We ran r²SCAN on the (010) surface of Ti3SiO [Cmcm] (ending in Ti over 2 O) and found that its work function is 2.99 eV.
We ran r²SCAN on a (111)-oriented InCr₂Se₄ surface [Fd3̄m, no. 227] (half a plane of Cr termination above In) and found that its work function is 4.32 eV.
We ran r²SCAN on a (0001)-oriented Y₂Rh₃Pt surface [R3̄m, no. 166] (half a plane of Pt termination above Y) and found that its work function is 3.22 eV.
We ran r²SCAN on a (100)-oriented LaCoSb₂ surface [P4/nmm, no. 129] (LaCoSb₂ termination above LaCoSb₂) and found that its work function is 3.69 eV.
When a (001)-oriented SrAu₃In₃ surface [Pmmn, no. 59] (2 In termination above Au) is calculated with r²SCAN, the work function is 4.05 eV.
When a (101̄0)-oriented ZrMn₆Sn₆ surface [P6/mmm, no. 191] (ZrMn₂Sn₂ termination above 2 Sn) is calculated with r²SCAN, the work function is 4.08 eV.
We ran r²SCAN on a (111)-oriented NbCoIrZn surface [F4̄3m, no. 216] (Zn termination above Ir) and found that its work function is 4.84 eV.
We ran r²SCAN on a (010)-oriented Sc₆Zn₅Sn surface [Cmmm, no. 65] (Sc₂ZnSn termination above Zn) and found that its work function is 4.17 eV.
When the (111) surface of pyrochlore Lu2V2O7 [Fd-3m] (ending in 3 O over O) is calculated with r²SCAN, the work function is 5.58 eV.
We ran r²SCAN on a (210)-oriented Hf₄BN₃ surface [Pm3̄m, no. 221] (Hf₂BN termination above Hf₂N₂) and found that its work function is 3.25 eV.
We ran r²SCAN on a (112)-oriented SrAg₂GeSi surface [I4mm, no. 107] (Ge termination above SrAg₂) and found that its work function is 3.99 eV.
When CaFe2As2 (122-type iron arsenide, I4/mmm) is measured, the work function is 2.7 eV ((001) face, photoemission spectroscopy). When a (101)-oriented CaFe₂As₂ surface [I4/mmm, no. 139] (As termination above Fe) is calculated with r²SCAN, the work function is 4.65 eV.